Simulation summary

indium antimonide-I / SevenNet-l3i5 (machine-learned potential) / shear modulus (Hill average): 11.90 GPa / Young's modulus (Hill average): 32.31 GPa / elastic constant C11: 49.42 GPa / elastic constant C12: 31.81 GPa / elastic constant C44: 14.57 GPa / Poisson's ratio (Hill average): 0.357; vs experiment: shear modulus 22.1 GPa (isotropic average of measured elastic constants), Young's modulus 61.9 GPa (zincblende, isotropic polycrystal average), C11 67.2 GPa (ZnS type, single crystal, adiabatic), C12 36.5 GPa (cubic), C44 30.2 GPa (cubic ZnS structure), Poisson's ratio 0.27 (sphalerite)